Computed values

When LiFeI4 (No. 12) is calculated with SevenNet-l3i5 (machine-learned potential) (remark: doubtful: it includes the strain energy of another functional's geometry), the enthalpy of formation is -0.54 eV atom⁻¹. When LiZnP (110) (No. 216) (thickness t = 18.3 Å) is calculated with WC, the CBM depth below vacuum is 2.89 eV. When ordered Sn0.5Si1.5GeC (No. 156) is calculated with DFT (PBEsol), the near-Fermi-level density of states (DOS, window half-width ≈ 0.4 eV) is 0.138 states/eV per atom. When antimony at the zinc position (Sb_{Zn}) (site 2 of 5) in ordered ZnS0.2Te0.8 (No. 160) (on 1 of 20 sublattice sites) is calculated with hybrid DFT (HSE06), the calculated HOMO-LUMO energy gap ΔEHL is 0.888 eV, the net μ_spin per cell is 1 μ_B and the max. atomic spin moment ms is 0.317 μ_B. When ZrPCl (P3m1) is calculated with PBE+D3(BJ), the cell length a is 3.662 Å, the length of lattice vector c is 5.921 Å, the mass density is 3.807 g cm⁻³, the average distance from each atom to its closest neighbor is 2.575 Å and the average spacing between adjacent layers is 5.921 Å. When the (11-20) surface of PbSb2O6-type CaSb2O6 (P-31m) (7.9 Å film) is calculated with PBE+D3 (remark: doubtful: it includes the strain energy of another functional's geometry), the surface energy σ is 1.49 J m-2. We ran DFT (PBE) on ordered Sn0.5Ge0.5 (010) (No. 44) (7.2 Å layer with hydrogen surface passivation) (remark: doubtful: the gap is so narrow that the bands may be crossed or inverted) and found that its calculated energy gap is 0.09 eV. When Cu2NiSn (No. 63) is calculated with MACE-MPA-0 (machine-learned potential) (remark: without LO-TO splitting), the highest-frequency Γ mode without LO–TO splitting is 206 cm-1. When a sheet of 1T-VTe2 (P-3m1) (1 layer) is calculated with r2SCAN+D3(BJ), the enthalpy of formation is -0.32 eV atom⁻¹. We ran SCAN on a neutral gold monovacancy (V_{Au}) (next to 9 Au and 3 Sn) in ζ′-Au5Sn (supercell size: 24 atoms, chemical potential limit: Au-rich) (remark: doubtful: it includes the strain energy of another functional's geometry) and found that its E_form is 0.21 eV. When In2NAs (11-20) (No. 156) (thickness t = 7.7 Å) is calculated with DFT (PBEsol), the average distance from each atom to its closest neighbor is 2.236 Å, the film thickness measured between the outermost atomic centers is 7.173 Å and the minimum atomic pair distance r_min is 2.071 Å. When aluminum at the silicon position (Al_{Si}) in HfVSi (No. 129) (on 1 of 8 sublattice sites) is calculated with DFT (PBEsol), the near-Fermi-level density of states (DOS, window half-width ≈ 0.4 eV) is 0.525 states/eV per atom. We ran MACE-MPA-0 (machine-learned potential) on VCrB4 (No. 71) and found that its enthalpy of formation is -0.53 eV atom⁻¹. As measured, ZrO2 (P21/c) has a formation enthalpy of -258.5 kcal/mol (monoclinic, 298 K). We ran DFT (PBE) on monoclinic ZrO2 (No. 14) (remark: doubtful: it includes the strain energy of another functional's geometry) and found that its enthalpy of formation is -3.42 eV atom⁻¹. When the (001) surface of ZrTiO4 (P2/c) (10.2 Å film) is calculated with SevenNet-0+D3(BJ) (machine-learned potential), the surface energy σ is 1.19 J m-2. Experimentally, Pt (Fm-3m) has a mean surface energy of 2.28 J/m² (solid at melting point). When Pt (110) (thickness t = 7.0 Å) is calculated with DFT (PBEsol) (remark: doubtful: it includes the strain energy of another functional's geometry), the surface energy σ is 2.25 J m-2. When MgCdZnTe3 (11-20) (No. 156) (thickness t = 9.1 Å) is calculated with DFT (PBE), the surface energy σ is 0.23 J m-2. We ran DFT (PBEsol) on ordered Mg0.5Cd0.5F2 (100) (No. 65) (thickness t = 13.9 Å) and found that its surface energy σ is 0.62 J m-2. When the (110) surface of tetragonal SiS2 (I-42d) (9.5 Å film) is calculated with PBE0@PBE, the calculated minimum direct energy gap is 4.283 eV. When a neutral selenium-on-silicon antisite (Se_{Si}) in a sheet of HgSiCSe (+1.5% in-plane biaxial strain, 36-atom supercell) is calculated with DFT (PBE), the vertical distance between the top and bottom atoms is 3.541 Å, the average outward displacement of the defect's nearest neighbors is 0.093 Å and the greatest distance moved by any host atom is 0.576 Å. In experiments on Si3N4 (Fd-3m), the density is 4 g/cm³ (γ) and a = 7.738 Å (cubic spinel (gamma), powder, quoted from earlier experiment). When cubic Si3N4 is calculated with DFT (PBEsol), the mass density is 3.979 g cm⁻³, the average distance from each atom to its closest neighbor is 1.811 Å, the cell length a is 7.766 Å and the mean separation ⟨d⟩ between silicon and its 4 closest neighbors is 1.851 Å. We ran DFT (PBEsol) on a neutral Ge vacancy in GeSi2 (Imm2) (30-atom cell, Si-rich) and found that its E_form is 3.53 eV. When a neutral native aluminum interstitial (Al_{i}) in Al2NP (No. 156) (36-atom supercell, referenced to the pure elements) is calculated with DFT (LDA) (remark: doubtful: it includes the strain energy of another functional's geometry), the E_form is 0.93 eV. When a neutral Sn-on-Ge antisite in Sn2GeSi5 (R3m) (32-atom cell) is calculated with DFT (r2SCAN), the near-Fermi-level density of states (DOS, window half-width ≈ 0.4 eV) is 0.045 states/eV per atom.